Simulation summary

Q: What does PBEsol give for YZnAsO (R-3m)?
A: The electron effective mass is 0.34 m_e.

Task: estimate the HSE06 result for Mg2Cd3Te5 (R3m) (-2% biaxial strain in the (10-10) plane).
Answer: theoretical band gap 1.97 eV
Measurements on Cd0.6Mg0.4Te (alloy, F-43m) find a band gap of 2.35 eV (film, 5 K).

Task: estimate the PET-OMat-S (machine-learned potential) result for BaSrAu2 (P4/mmm).
Answer: formation energy -0.72 eV/atom

Task: estimate the PET-OMat-S (machine-learned potential) result for MgZnSn2As4 (I-4) (+2% biaxial strain in the (100) plane).
Answer: lowest optical phonon at the zone centre (negative if imaginary) 60.10 cm⁻¹

Task: estimate the optB88-vdW result for InPd (P6_3/mmc) (on the lattice of InCu).
Answer: density of states within about 0.2 eV of the Fermi level 0.346 states/eV per atom and mean Fermi velocity 9.108 10⁵ m/s

Q: What does PBEsol give for CaLaZn3In (P3m1)?
A: The formation energy is -0.35 eV/atom.

Q: What does PBEsol give for NaKSeS (P3m1)?
A: The static dielectric constant is 10.7.

Q: What does HSE06 give for Sr4Cd4SiGe3 (I4mm) (on the lattice of Ca4Cd4SiGe3)?
A: The theoretical band gap is 0.00 eV.

Task: estimate the PBEsol result for titanium dioxide(B) (+1.5% uniaxial strain along [001], other dimensions held).
Answer: lowest optical phonon at the zone centre (negative if imaginary) 125.6 cm⁻¹, mean electronic relative permittivity 6.067 and long-wavelength refractive index (mean over directions) 2.463
When unstrained TiO2 (phase not stated) is measured, the refractive index is 2.9 (at 488 nm, 298 K). When unstrained TiO2 (rutile, P42/mnm) is measured, the electronic permittivity is 7 (single crystal, direction not clearly stated).

Q: What does r2SCAN+D3(BJ) give for Bi2Te3-type indium(III) telluride (+1.5% uniaxial strain along [11-20])?
A: The lowest optical phonon at the zone centre (negative if imaginary) is -44.18 cm⁻¹.

Q: What does r2SCAN give for RuRhPtAl3 (Amm2) (+3% biaxial strain in the (001) plane)?
A: The longest distance from Rh to its first shell of neighbours is 3.177 Å and the strain normal to the (001) plane is -2.386 %.

Task: estimate the r2SCAN+D3(BJ) result for zinc metavanadate (Amm2) (at 4 GPa).
Answer: volume 13.9 Å³/atom
Experimentally, ZnV2O6 (C2) at ambient pressure has a volume of 11.07 Å³/atom (diffraction).